First-principles data

Compound, Space group, expt., Functional, Remark, V/N [A^3/atom]
HfTiSnS6, "Cm, No. 8", -, PET-OMat-S+D3(BJ) (machine-learned potential), -, 21.0
KH2MnPO5, Pmn21, -, PET-OMat-S (machine-learned potential), not the ground state, 12.0
Sr3Zn6Al3SiGe2, "C2, No. 5", -, r²SCAN, -, 19.9
USb, "Fm-3m, No. 225", volume 29.85 Å³/atom (diffraction), r²SCAN, -, 32.1
SmFeO3, "Pnma, No. 62", volume 11.63 Å³/atom (diffraction), r²SCAN, -, 11.7
quartz-type GeO2, -, volume 13.53 Å³/atom (diffraction), GGA-PBEsol, -, 13.6
K2Li4SbAs, Pmm2, -, GGA-PBEsol, -, 25.0
NbCl3Br, "C2/m, No. 12", -, rev-vdW-DF2, -, 25.4